DFT results

When tetragonal ordered Sr0.25Ca0.75S in P4/mmm (+1.5% [110] uniaxial strain) is calculated with vdW-DF2, the mean atomic volume is 26.1 Å^3/atom. We ran PBEsol on monoclinic In2O3 (diindium trioxide) in C2/m and found that its mean atomic volume is 13.2 Å^3/atom. Measurements on In2O3 (R-3c) find a volume of 12.61 Å³/atom (diffraction). When rhombohedral Sc2In2AlN5 in R3m is calculated with PBEsol0, the mean atomic volume is 10.9 Å^3/atom. When MgCdZn5O7 in R3m is calculated with HSE06, the mean atomic volume is 12.5 Å^3/atom. We ran PBEsol on rhombohedral B2PSb in R3m and found that its mean atomic volume is 14.7 Å^3/atom. When tetragonal ordered PbS0.4Se0.6 in I4/mmm is calculated with vdW-DF2, the mean atomic volume is 31.5 Å^3/atom. When monoclinic La6Sb3Se2S in C2/m (-1.5% [010] uniaxial strain) is calculated with r²SCAN, the mean atomic volume is 31.2 Å^3/atom. We ran HSE06 on trigonal CdZn2Se3 in P3m1 and found that its mean atomic volume is 25.0 Å^3/atom.